Simulation summary

compound & symmetry & system & theory & remark & result & observed \\
\hline
Ni3Cu7 & Cm, no. 8 & - & PET-OMat-S (machine-learned potential) & - & volume 11.4 Å³ per atom & - \\
Mn3B & Pnma & on the lattice of Mn3C & DFT (PBEsol) & - & reflectance at 589 nm 66.34 %; optical constant n at 589 nm 4.107; optical constant k at λ = 589 nm 4.767; optical constant n at 193 nm 1.083; optical constant k at λ = 193 nm 2.360 & - \\
Co3Pt3Cu & Cm, no. 8 & - & DFT (PBEsol) & - & wavenumber of the lowest-lying optical phonon at the Brillouin zone centre (negative if imaginary) 80.66 1/cm & - \\
Co6AgRu2Al6 & Fmmm, no. 69 & - & DFT (PBEsol) & - & DOS within ~0.4 eV of E_F 0.753 states/eV per atom; spin polarization near E_F -55.25 %; maximum local spin moment 1.312 μ_B & - \\
Mg8SeTe7 & Fmm2, no. 42 & +1.5% biaxial strain in the (100) plane & DFT (PBEsol) & - & hole effective mass (harmonic mean over directions) 0.686 m_0; energy relative to the unstrained structure 2.629 meV atom⁻¹; mean biaxial stress (tension positive) 0.886 GPa & - \\
pyrite palladium diselenide & - & - & DFT-LDA & - & volume 18.9 Å³ per atom & PdSe2 (Pbca): volume = 21.20 Å³/atom (diffraction) \\
cubic MoC & Fm-3m & - & DFT (PBEsol) & - & DOS within ~0.2 eV of E_F 0.642 states/eV per atom; Fermi velocity averaged over the Fermi surface 5.743 10⁵ m/s; energy relative to the WC-type phase 296.6 meV atom⁻¹ & - \\
Ba2Ca2Sb2Se & I4/mmm, no. 139 & - & SevenNet-0 (machine-learned potential) & - & heat of formation -1.28 eV/atom & - \\
Ti5Mo4Co & P4/mmm, no. 123 & - & SOGGA & - & magnetization M 0.03 μB per atom & - \\
Na2LiWO3Cl3 & R3, no. 146 & - & PET-OMAD-S (machine-learned potential) & without LO-TO splitting & highest optical phonon frequency at Γ 880 1/cm & - \\
Pd5Pt & P-62m, no. 189 & - & EAM (force field) & - & elastic stiffness coefficient c44 40.28 GPa; Poisson's ratio (Voigt–Reuss–Hill average) 0.366; v_L (polycrystal) 4.423 km/s; polycrystalline shear wave velocity 2.031 km/s; elastic-constant Debye temperature T_D 277.9 K & - \\
Cr2NiB2 & Immm, no. 71 & - & r2SCAN-L & - & DOS within ~0.2 eV of E_F 0.582 states/eV per atom & - \\